With LAK, we obtain for WZ AlAs a hole mass (harmonic mean over directions) of 0.333 m_e.
Calculations on antifluorite Rb$_{2}$Te (-1% uniaxial strain along [001]) with DFT (PBEsol) yield a volume of 49.7 Å³/atom.
Calculations on Cu (space group Fm-3m) (-1.6% biaxial strain in the (001) plane) with rVV10 yield a density of states within about 0.2 eV of the Fermi level of 0.304 states/eV per atom, a mean Fermi velocity of 10.93 10⁵ m/s, a Drude plasma energy (mean over directions) of 8.916 eV, a Drude plasma energy (in the basal plane) of 8.900 eV, a Drude plasma energy (along c) of 8.948 eV and a resistivity times mean free path, ρλ (mean over directions) of 6.778 10⁻¹⁶ Ω m². In the lab, unstrained Cu (Fm-3m) shows a plasma energy of 9.3 eV (bulk), a plasma energy of 8.7 eV (Drude fit with constant interband permittivity) and a plasma energy of 9.3 eV (bulk, Drude parameter).
With DFT (PBEsol), we obtain for tetragonal CaPd$_{2}$Si$_{2}$ (space group #139) an elastic constant C33 of 191.9 GPa, an elastic constant C44 of 55.30 GPa, a Poisson's ratio (Hill average) of 0.328, a longitudinal speed of sound in a polycrystal of 5.435 km/s, a transverse speed of sound in a polycrystal of 2.751 km/s and an elastic Debye temperature of 356.5 K.
With r²SCAN+rVV10, we obtain for zircon-type LuPO$_{4}$ (space group #141) a theoretical band gap of 6.74 eV. Experiment gives LuPO4 (I41/amd) an optical gap of 8.6 eV (host exciton creation energy).
With PBE+D3(BJ), we obtain for Cd2STe (space group P-4m2) (+1.5% biaxial strain in the (001) plane, other dimensions held) a theoretical band gap of 0.50 eV.
Calculations on cubic Zr$_{3}$TiC$_{4}$ (space group #221) with PET-OMAD-S (machine-learned potential) yield a volume of 12.1 Å³/atom.
With PET-OMAD-S (machine-learned potential), we obtain for L10 PtZn (remark: without LO-TO splitting) a highest zone-center phonon frequency of 201 cm-1.
With DFT (PBE), we obtain for hexagonal CoTe (space group #194) a volume of 17.8 Å³/atom.
With DFT (r2SCAN), we obtain for trigonal SrGaSnH (space group #156) (+4.5% uniaxial strain along [0001]) an energy relative to the unstrained cell of 6.950 meV/atom and a uniaxial stress, positive in tension of 2.304 GPa.
Calculations on antifluorite Li$_{2}$Te with PBEsol+D3(BJ) yield a lowest optical phonon at the zone centre (negative if imaginary) of 292.7 cm⁻¹.
Calculations on TiTaGe2 (space group P4mm) with DFT (PBE) yield a volume of 16.8 Å³/atom.
Calculations on cubic K$_{2}$Te (space group #225) (+1% biaxial strain in the (001) plane) with PBE+D3 (remark: doubtful) yield a hole mass (harmonic mean over directions) of 2.457 m_e.
Calculations on wurtzite AlN (space group #186) (+3% uniaxial strain along [11-20]) with hybrid DFT (HSE06) yield a theoretical band gap of 5.31 eV. In experiments on unstrained AlN (wurtzite, P63mc), the band gap is 6.2 eV (298 K).
With SCAN, we obtain for RuIrSi2 (space group P4/mmm) a density of states within about 0.2 eV of the Fermi level of 0.548 states/eV per atom and a mean Fermi velocity of 4.069 10⁵ m/s.
With DFT (r2SCAN), we obtain for rhombohedral PtSnO$_{2}$ (space group #166) (on the lattice of PtCoO2) a mean distance to the nearest neighbour of 1.893 Å and a mean distance from the Sn site to its 6 nearest neighbours of 1.971 Å.
Calculations on MgZnSe2 (space group P3m1) with PET-MAD-S 1.6+D3(BJ) (machine-learned potential) yield a formation energy of -1.14 eV/atom.
With DFT (PBEsol), we obtain for ilmenite-type MgGeO$_{3}$ (space group #148) a theoretical smallest direct gap of 4.069 eV. Experiment gives MgGeO3 (Pbca) an optical gap of 5.68 eV (polycrystal, 295 K, diffuse reflectance).
Calculations on NaRhO2 (space group R-3m) with DFT (PBE) yield a density of states within about 0.2 eV of the Fermi level of 0.160 states/eV per atom and a mean Fermi velocity of 1.478 10⁵ m/s.
With DFT (PBEsol), we obtain for hexagonal AgCl (space group #186) a theoretical smallest direct gap of 1.043 eV. In the lab, AgCl (Fm-3m) shows a smallest direct gap of 5.1 eV (roughly, at an unstated temperature, from the absorption edge).
With DFT (PBEsol), we obtain for cubic Au$_{3}$Pb (space group #221) a density of states within about 0.2 eV of the Fermi level of 0.324 states/eV per atom, a mean Fermi velocity of 8.835 10⁵ m/s, a shear modulus (Hill average) of 6.10 GPa, a Young's modulus (Hill average) of 17.96 GPa, an elastic constant C11 of 121.9 GPa and an elastic constant C12 of 107.0 GPa.
Calculations on rock salt CaS (space group #225) with DFT (PBE) yield a theoretical band gap of 2.37 eV. Experimentally, it has a band gap of 4.41 eV.
With DFT (PBEsol), we obtain for BN (space group F-43m) a bulk modulus of 387 GPa. When BN (F-43m) is measured, the bulk modulus is 400 GPa (zinc blende, 300 K, adiabatic, derived from elastic constants).
With DFT (PBEsol), we obtain for zinc blende InP (-2.4% uniaxial strain along [111]) a mean electron effective mass of 0.05 m_e. Experiment gives unstrained InP (cubic, F-43m) an electron mass of 0.0795 m_e (Gamma valley, low temperature).